Simulation summary

RuPt3 in P4/mmm | r²SCAN | intrinsic resistivity at 300 K 11 micro-ohm cm
ordered InP0.8As0.2 in I-4m2 | PET-OMAD-S (machine-learned potential) | enthalpy of formation -0.2 eV/atom
Cs3CdH5 in I4/mcm | r²SCAN | lattice constant a 8.377 angstrom | cell length c 12.70 angstrom | theoretical density 3.847 g/cc | mean distance to the closest neighbouring atom 2.398 angstrom [measured: a = 8.424, c = 12.592 Å]
PNS in P32 | r²SCAN+D4 | total (electronic + ionic) dielectric constant 10
RbLi2F3 in I4/mmm | DFT-LDA | hole effective mass mh* harmonically averaged over directions 2.188 m_e
Pb3S2Cl2 in C2/m | GGA-PBEsol | enthalpy of formation -0.8 eV/atom
ScAg3As2O8 in C2/m, under 8 GPa | HSE | lattice constant a 8.913 angstrom | cell parameter along the b axis 5.610 angstrom | cell length c 7.062 angstrom | theoretical density 6.089 g/cc | mean distance to the closest neighbouring atom 1.813 angstrom | shortest center-to-vertex distance in the Sc coordination polyhedron 2.072 angstrom
Pd2AuSn in Fm-3m | GGA-PBEsol (remark: without LO-TO splitting) | top zone-centre optical mode 162 1/cm
YCuOSe in P4/nmm, under 5 GPa | WC (remark: without LO-TO splitting) | top zone-centre optical mode 551 1/cm
LaNiPdAs2 in I-4m2, biaxial ε∥ = +1%, (110) plane | MACE-MPA-0 (machine-learned potential) | frequency of the lowest Γ-point optical mode (negative values denote imaginary frequencies) -37.85 1/cm
YTiB4 in Immm | GGA-PBEsol | V/N 10 Å^3/atom
stannite Cu2CdGeTe4, under 0.5 GPa | r²SCAN0 (remark: doubtful) | calculated E_gap 1.5 eV